Computed values

- SnSb7 in R3m, #160: GGA-PBE volume per atom 31.6 Å³ per atom
- Mn2RhCo5B2 in P4/mbm, #127: GGA-PBE volume per atom 10.7 Å³ per atom
- La2AgZnSb4 in P-4m2, -2% biaxial strain in the (001) plane: r2SCAN meta-GGA volume per atom 26.2 Å³ per atom
- Cu2IrGa in Fm-3m, #225, at 20 GPa: GGA-PBEsol volume per atom 11.9 Å³ per atom
- AlN in P6_3/mmc, #194, started as NiAs type: MACE-MPA-0 (machine-learned potential) volume per atom 8.4 Å³ per atom [observed: AlN (P63mc): volume 10.43 Å³/atom (diffraction)]
- HfZrNbN3 in P3m1, #156, +1.2% biaxial strain in the (10-10) plane: GGA-PBE volume per atom 11.7 Å³ per atom
- Pb2GeSi5 in Cm: GGA-PBEsol volume per atom 24.3 Å³ per atom
- RuVO4 in Cmmm, #65, +0.5% biaxial strain in the (001) plane: GGA-PBEsol volume per atom 9.9 Å³ per atom
- SnAsGe2 in Pmm2, #25, at 4 GPa: PET-OMAD-S (machine-learned potential) volume per atom 19.8 Å³ per atom
- trirutile MgTa2O6, +2.4% uniaxial strain along [001]: PET-MAD-S 1.6 (machine-learned potential) volume per atom 11.5 Å³ per atom [observed: unstrained MgTa2O6 (P42/mnm): volume 11.38 Å³/atom (diffraction)]
- YNbO4 in P-4m2, #115, at 5 GPa: DFT-LDA volume per atom 10.9 Å³ per atom [observed: YNbO4 (C2/c) at ambient pressure: volume 12.36 Å³/atom (diffraction)]
- chalcopyrite ZnSnSb2, at 2 GPa: MACE-MPA-0 (machine-learned potential) volume per atom 30.9 Å³ per atom
- Pb2SnSe3 in P-3m1, at 4 GPa: PW91 volume per atom 27.2 Å³ per atom
- cubic BaSnO3 in Pm-3m, #221, -2% biaxial strain in the (111) plane: rigid-ion Morse (force field) volume per atom 13.7 Å³ per atom [observed: unstrained BaSnO3 (Pm-3m): volume 13.87 Å³/atom (diffraction)]
- SnPtS2Se2 in Pm, #6, -2.4% uniaxial strain along [010]: MACE-MPA-0+D3(BJ) (machine-learned potential) volume per atom 21.7 Å³ per atom
- Si4C3Ge in Cm, #8: GGA-PBE volume per atom 12.8 Å³ per atom